Calculated properties

PBE predicts that InAlS2 in C2/c has an E_f of -0.82 eV/atom.

PBE predicts that KFeS2 in C2/c has an E_f of -0.86 eV/atom.

PBE predicts that HfV2H4 in I41/a has an E_f of -0.30 eV/atom.

PBE predicts that RbAu in F-43m has an E_f of -0.16 eV/atom.

r2SCAN+rVV10 predicts that CsK2Bi in Fm-3m has an E_f of -0.55 eV/atom.

r2SCAN gives LiFeS2 in Pna21 an E_f of -0.95 eV/atom.

r2SCAN gives TbPd4Cd3 in P4/mmm an E_f of -0.61 eV/atom.

r2SCAN+U gives NaVO3 in I41 an E_f of -2.18 eV/atom. In experiments on NaVO3 (monoclinic, C2/c), the formation enthalpy is -1147 kJ/mol, or -2.378 eV/atom (298 K).

PBE gives Li2CrO4 in Fddd an E_f of -2.05 eV/atom. In experiments on Li2CrO4 (R-3), the formation enthalpy is -331.9 kcal/mol, or -2.056 eV/atom (298 K).

PBE predicts that I in I41/amd has an E_f of 0.11 eV/atom.

HSE06 gives NaGe2N3 in Cmc21 an E_f of -0.24 eV/atom.

r2SCAN predicts that CeTiB4 in P6/mmm has an E_f of -0.83 eV/atom.

r2SCAN gives D03 YMg3 an E_f of -0.10 eV/atom.

r2SCAN predicts that CaTiAsH in P4/nmm has an E_f of -0.93 eV/atom.

PBE predicts that Eu2TeS in R-3m has an E_f of -1.91 eV/atom.

PBE gives BaLaTe4 in P4/nbm an E_f of -1.20 eV/atom.

r2SCAN predicts that RaFe4S7 in P1 has an E_f of -0.85 eV/atom.

r2SCAN+rVV10 gives RbTlBr3 in P-1 an E_f of -1.17 eV/atom.

r2SCAN+rVV10 gives HfF4 in P4/nbm an E_f of -4.03 eV/atom. Experiment gives HfF4 (C2/c) a formation enthalpy of -1931.8 kJ/mol (298 K).

PBE gives V7B10P2 in P-6m2 an E_f of -0.79 eV/atom.

r2SCAN+U+rVV10 predicts that CsFeBr4 in Pnma has an E_f of -1.18 eV/atom.

r2SCAN+rVV10 predicts that Cs2Al2Sb2O7 in P-3m1 has an E_f of -2.36 eV/atom.

vdW-DF3-opt2 gives CsAuSe3 in C2/c an E_f of -0.49 eV/atom.

r2SCAN predicts that Ba2ZnBr4F2 in P-4m2 has an E_f of -2.59 eV/atom.

r2SCAN+U predicts that clinopyroxene CaFeGe2O6 has an E_f of -2.21 eV/atom.

HSE06 gives LiYTeSe in R3m an E_f of -1.70 eV/atom.

r2SCAN+U predicts that HgNiF6 in R-3 has an E_f of -1.61 eV/atom.

HSE06+D3 gives defect chalcopyrite CdIn2Te4 an E_f of -0.42 eV/atom.

r2SCAN+rVV10 gives CsAuBrCl2 in I4/mmm an E_f of -1.21 eV/atom.

r2SCAN+rVV10 gives TlAsS2 in P1 (no spin) an E_f of -0.29 eV/atom.

r2SCAN predicts that NaBa2AgH6 in Fm-3m has an E_f of -0.39 eV/atom.

r2SCAN predicts that YbNi in Pnma has an E_f of -0.26 eV/atom. When it is measured, the formation enthalpy is -56 kJ/mol (direct reaction calorimetry).